Computed values

brown phase BaCuNd₂O₅ was studied in DFT (PBE) (remark: of the electrons alone, at long wavelengths), where its refr. index equals 2.37 and its birefringence magnitude equals 0.135.
Within r²SCAN0, RbSe₂Tb [R3̄m, no. 166] is found to have an enthalpy of formation of -2.14 eV/atom.
Experimentally, PbHfO3 (Pbam) has a static permittivity of 390 (300 K, at 100 kHz). PbHfO3 [Pbam] was studied in r2SCAN meta-GGA, where its ε(0) equals 96.5.
In the lab, GeN2Zn (Pna21) shows a = 5.467, b = 6.446, c = 5.191 Å (powder XRD, on the paper's own axes). Within OFR2, β-NaFeO2-type GeN₂Zn is found to have a lattice parameter a of 5.445 Å, a b lattice parameter of 6.414 Å and a length of lattice vector c of 5.191 Å.